AlSbV6 in Pm-3, No. 200 | PET-OMAD-S (machine-learned potential) | average volume per atom 14 Å³ per atom
24R-CSi in R3m, No. 160, at 4 GPa | Tersoff (force field) | average volume per atom 10 Å³ per atom [measured: CSi (24-layer polytype, R3m) at ambient pressure: volume = 10.37 Å³/atom (diffraction)]
Al2As2GaInSb2 in Pm, No. 6, +2.4% biaxial strain in the (001) plane | DFT-PBE | average volume per atom 29 Å³ per atom
Ba3CrO9Rh2 in P63/mmc, No. 194 | PBE+U | average volume per atom 14 Å³ per atom
MgO2Zn in P3m1, No. 156, -0.75% biaxial strain in the (0001) plane | WC | average volume per atom 12 Å³ per atom
Ga3Ru5 in Cmmm, No. 65 | DFT-PBE | average volume per atom 14 Å³ per atom
AlB4V in Pmmm, No. 47 | DFT-PBE | average volume per atom 8 Å³ per atom
HfO6Sr2Ti in Amm2, No. 38, started as Cm | SevenNet-0 (machine-learned potential) | average volume per atom 13 Å³ per atom